DFT results

crystal  symmetry  system  method  result  measured
cubic CuTi₂S₄  -  -  r2SCAN+rVV10  calculated density 3.88 g/cc; formation energy with respect to competing phases -25 meV atom⁻¹; cohesive energy per atom 5.13 eV/atom; Fermi-level density of states 0.46 per eV per atom  -
alpha-AlF₃  R3̄c  spin-unpolarized  DFT-r2SCAN  calculated density 3.25 g/cc; cohesive energy per atom 5.43 eV/atom  AlF3 (R-3c): density = 3.197 g/cm³ (293 K), cohesive energy = 2067.5 kJ/mol (298 K, standard enthalpy of atomisation)
YInSe₃  Pnma  -  DFT-HSE06  calculated energy band gap 1.20 eV  -
Cu₂MgIn₂S₅  Cm  -  an optimally tuned hybrid (PBE-based)  short-range HFX fraction αSR (tuned) 25.4 %; spread of the Wannier function used for tuning 3.42 Å²  -
W₃I₇  P2₁/c  -  DFT-r2SCAN  V/N 40.2 A^3/atom  -
Li₂Cd₂O₃  R3̄m  -  DFT-r2SCAN  total magnetic moment per atom 0.00 μB per atom  -
SnHPO3  Cc  -  r2SCAN+rVV10  calculated density 3.94 g/cc; formation energy with respect to competing phases 6 meV atom⁻¹; cohesive energy per atom 4.65 eV/atom  -
MnTaO4  P-1  -  r2SCAN+U  E_f(V_O) at the surface 2.05 eV  -
CoHPO3·H2O  Pca21  -  r2SCAN+rVV10  V/N 9.7 A^3/atom  volume = 10.02 Å³/atom (diffraction)
InVO₄-III  -  -  r2SCAN+U  total magnetic moment per atom 0.00 μB per atom  -
ScAl2CON  R-3m  -  DFT-r2SCAN  V/N 11.1 A^3/atom  -
SrCu₂O₂  I4₁/amd  -  an optimally tuned hybrid (PBE-based, with a spin-orbit correction)  calculated optimally tuned hybrid-functional separation between the lowest direct gap and the fundamental gap 0.00 eV  -